- trigonal Si6CGe5 (No. 156), +1.6% equibiaxial strain in (0001): GFN1-xTB (tight binding) D(E) averaged from about 0.4 eV below to about 0.4 eV above EF 0.099 states/eV per atom, strain energy 6.114 meV atom⁻¹, average in-plane normal stress (+ tensile, − compressive) 2.867 GPa
- β-FeB (No. 62), +1.2% equibiaxial strain in (001): SevenNet-l3i5 (machine-learned potential) volume per atom 8.1 A^3/atom [observed: unstrained FeB (Pnma): volume 8.23 Å³/atom (300 K, diffraction)]